First-principles data

When SrLa₂HfO₆ [P2₁/c] is calculated with MACE-MPA-0 (machine-learned potential), the E_f is -3.52 eV/atom.
We ran DFT-PBEsol on MoW₂N₃ [P6̄2c] (+2% biaxial strain in the (11-20) plane) and found that its average volume per atom is 10.3 A^3/atom.
When Y₂CdZrO₆ [P2₁/c] (+1.5% uniaxial strain along [100]) is calculated with DFT-PBE, the maximum distance from Cd to its first-shell neighbors is 2.224 angstrom and the mean strain normal to the load axis is -0.357 %.
We ran PBEsol+D3 on Ga₂TeSe [R3m] (-0.75% biaxial strain in the (0001) plane) and found that its average volume per atom is 26.6 A^3/atom.
We ran DFT-PBEsol on a 2D slab of GaNbS₄ and found that its density of states within about 0.2 eV of the Fermi energy is 0.598 states/eV per atom.
We ran PBE+U on Mn₂BiSb₃O₈ [Ama2] and found that its highest spin moment of any atom is 4.600 Bohr magnetons.
We ran DFT-PBEsol on Ta₂NbN₃ [P6₃/mmc] and found that its average volume per atom is 10.6 A^3/atom.
We ran r2SCAN+rVV10 on Ge₂BiGaTe₅ [P3m1] (remark: doubtful: the cells may differ in a second way, such as a distortion that only some of them made, so their differences needn't come from the stated change) and found that its average nearest-neighbor distance is 2.873 angstrom, its minimum distance from Ga to its nearest neighbors is 2.781 angstrom and its maximum distance from Ga to its first-shell neighbors is 3.003 angstrom.
When Si₂GeSn [Pm] (+4.5% biaxial strain in the (010) plane, other dimensions held) is calculated with PET-MAD-S 1.6 (machine-learned potential), the energy difference ΔE with respect to the unstrained lattice is 44.98 meV per atom and the mean biaxial stress (tension positive) is 5.971 GPa.
We ran DFT (r2SCAN) on TaTi2Al6 [C222] (at 10 GPa) and found that its maximum distance from Ta to its first-shell neighbors is 2.814 angstrom and its volumetric strain is -7.341 %.
When SiGe [Pmm2] (+3% biaxial strain in the (001) plane) is calculated with Tersoff (force field), the average volume per atom is 22.0 A^3/atom.
When unstrained FeCo2In (Fm-3m) is measured, the volume is 11.67 Å³/atom (diffraction). When Heusler FeCo₂In [Fm3̄m] (+1% uniaxial strain along [111]) is calculated with DFT-PBEsol, the average volume per atom is 12.8 A^3/atom.